Calculated properties

r²SCAN+D3(BJ)-ATM run on CIn₄Cl₆O (R3m), under 1 GPa (remark: doubtful) finished: harmonic mean of the directional hole effective masses = 1.137 m_0
MGGAC run on Mg₂In₃MnS₈ (R-3m) finished: reflectance R at λ = 589 nm = 13.75 %, refractive index at a wavelength of 589 nm = 2.129, extinction coefficient at 589 nm = 0.288, refractive index at a wavelength of 193 nm = 2.623, extinction coefficient at 193 nm = 1.442
r²SCAN run on In3AlAs4 (R-3m), on the lattice of In3AlP4 finished: mean nearest-neighbor separation = 2.670 Å, average distance from the As site to its 6 nearest neighbors = 2.696 Å
HSE run on Cd₂Zn₆SeSTe₆ (Cm) finished: average volume per atom = 28.5 Å^3/atom
PET-MAD-S 1.6 (machine-learned potential) run on Ti₂WP₂ (P4/mbm) finished: B_0 = 168 GPa
TM run on Ag₁₂InSn₂ (I4/m) (remark: doubtful: it includes the strain energy of another functional's geometry) finished: formation energy from the elements = -0.06 eV/atom
PET-OMat-S (machine-learned potential) run on MnFe₆Ga₆ (Immm) finished: Voigt–Reuss–Hill shear modulus = 66.43 GPa, VRH-averaged elastic modulus E = 167.9 GPa, Poisson's ratio (Voigt–Reuss–Hill average) = 0.264, longitudinal acoustic velocity (polycrystalline average) = 5.262 km/s, S-wave velocity of the polycrystalline material = 2.979 km/s, θ_D from elastic constants = 411.2 K
GGA-PBEsol run on CuHgTlTe₃ (Cm), in the CuHgInTe₃ lattice finished: calculated bandgap energy = 0.00 eV
GGA-PBEsol run on HgMg4S5 (I-4), +4.5% uniaxial strain along [110] finished: average volume per atom = 23.2 Å^3/atom
rVV10 run on C₈H₆I₄ (P-1), under 4.5 GPa finished: lowest zone-center optical phonon frequency (negative if imaginary) = 36.46 cm-1
HSE run on Ba2Na2Te2Se (C2/m) finished: formation energy from the elements = -1.59 eV/atom
PET-MAD-S 1.6 (machine-learned potential) run on InI (Fm-3m) finished: average volume per atom = 41.9 Å^3/atom; vs measured: InI (Cmcm): volume 37.35 Å³/atom (diffraction)
r²SCAN run on InAl5As3Bi3 (P3m1) finished: Voigt–Reuss–Hill shear modulus = 30.15 GPa, VRH-averaged elastic modulus E = 76.19 GPa, second-order elastic constant C11 = 98.27 GPa, second-order elastic constant C12 = 35.05 GPa, second-order elastic constant C13 = 26.99 GPa, second-order elastic constant C33 = 108.7 GPa
GGA-PBEsol run on KYNiCl₆ (P312) finished: B_0 = 19 GPa
r²SCAN run on BaNi₄InO₇ (F-43m) finished: DOS within ~0.4 eV of E_F = 0.527 states/eV per atom, spin polarization near the Fermi level = -99.94 %, largest local spin magnetic moment μ_spin = 1.691 Bohr magnetons
GGA-PBEsol run on Pt6GaSn (Fm-3m), at 6 GPa finished: average volume per atom = 15.0 Å^3/atom